DFT results

We ran PET-OMat-S (machine-learned potential) on IrCo₂Ni₂ (C2/m, no. 12) and found that its volume is 11.7 Å³ per atom. We ran r2SCAN on FeWP2 (P-6m2) and found that its volume is 13.0 Å³ per atom. When SbSO (I4/mmm, no. 139) (under 4 GPa) is calculated with HSE06, the volume is 16.5 Å³ per atom. Experimentally, SnSe (Fm-3m) has a volume of 27.27 Å³/atom (diffraction). When tin selenide (Imm2, no. 44) is calculated with optB88-vdW, the volume is 28.8 Å³ per atom.